crystal	space group	theory	remark	result	measured
tetragonal MoCSi	No. 107	PET-MAD-S 1.6 (machine-learned potential)	doubtful: the cell is unstable against strain in DFT	elastic constant C44 58.00 GPa; Poisson's ratio (Hill average) 0.287; longitudinal speed of sound in a polycrystal 7.683 km/s; transverse speed of sound in a polycrystal 4.202 km/s; elastic Debye temperature 603.1 K	-
tetragonal InAl₂As₃	No. 119	PET-MAD-S 1.6+D3(BJ) (machine-learned potential)	-	elastic constant C44 45.81 GPa	-
hexagonal Ge₃Hf₃N₈	No. 174	PET-OMAD-S (machine-learned potential)	-	elastic constant C44 31.75 GPa; Poisson's ratio (Hill average) 0.378; longitudinal speed of sound in a polycrystal 5.189 km/s; transverse speed of sound in a polycrystal 2.298 km/s; elastic Debye temperature 316.4 K	-
rhombohedral LuScPCl	No. 160	SevenNet-0 (machine-learned potential)	-	elastic constant C44 30.85 GPa; Poisson's ratio (Hill average) 0.245; longitudinal speed of sound in a polycrystal 3.418 km/s; transverse speed of sound in a polycrystal 1.987 km/s; elastic Debye temperature 242.8 K	-
tetragonal Na₂BaNBr	No. 123	PET-OMat-S (machine-learned potential)	-	elastic constant C44 17.94 GPa	-
rhombohedral Co₃PdNi₃	No. 146	PET-OMat-S (machine-learned potential)	-	elastic constant C44 68.68 GPa	-
trigonal NiRu₂	No. 164	SevenNet-0 (machine-learned potential)	-	elastic constant C44 16.95 GPa; Poisson's ratio (Hill average) 0.442; longitudinal speed of sound in a polycrystal 5.510 km/s; transverse speed of sound in a polycrystal 1.782 km/s; elastic Debye temperature 256.8 K	-
trigonal Mg₈S₄Te₃Se	No. 156	PET-OMat-S (machine-learned potential)	-	elastic constant C44 13.91 GPa	-
rhombohedral In₄P₂BiSb	No. 160	MACE-MPA-0 (machine-learned potential)	-	elastic constant C44 12.83 GPa; Poisson's ratio (Hill average) 0.359; longitudinal speed of sound in a polycrystal 3.400 km/s; transverse speed of sound in a polycrystal 1.596 km/s; elastic Debye temperature 168.6 K	-
palladium	-	DFT-r2SCAN	-	elastic constant C44 65.09 GPa	C44 71.73 GPa (single crystal, 300 K)
rhombohedral Li₃AgCl₄	No. 166	SevenNet-l3i5+D3(BJ) (machine-learned potential)	-	elastic constant C44 7.91 GPa	-
rhombohedral diantimony tritelluride	No. 166	optB88-vdW	-	elastic constant C44 13.98 GPa	-
Co5Ag6Al	P3m1	PET-OMat-S (machine-learned potential)	-	elastic constant C44 27.15 GPa; Poisson's ratio (Hill average) 0.363; longitudinal speed of sound in a polycrystal 4.235 km/s; transverse speed of sound in a polycrystal 1.963 km/s; elastic Debye temperature 267.7 K	-
tetragonal Al₂PAs	No. 115	PET-MAD-S 1.6 (machine-learned potential)	-	elastic constant C44 57.23 GPa; Poisson's ratio (Hill average) 0.252; Vickers hardness (empirical estimate) 6.589 GPa; longitudinal speed of sound in a polycrystal 6.555 km/s; transverse speed of sound in a polycrystal 3.777 km/s; elastic Debye temperature 447.7 K	-
ZrVIrSi2	I-4m2	SevenNet-0 (machine-learned potential)	-	elastic constant C44 31.84 GPa; Poisson's ratio (Hill average) 0.422	-
NbAs	I41md	DFT-PBE	-	elastic constant C44 86.89 GPa; Poisson's ratio (Hill average) 0.269; longitudinal speed of sound in a polycrystal 5.983 km/s; transverse speed of sound in a polycrystal 3.366 km/s; elastic Debye temperature 427.9 K	Debye temperature 450 K (Weyl semimetal phase, single crystal, calorimetric, thermal relaxation calorimetry)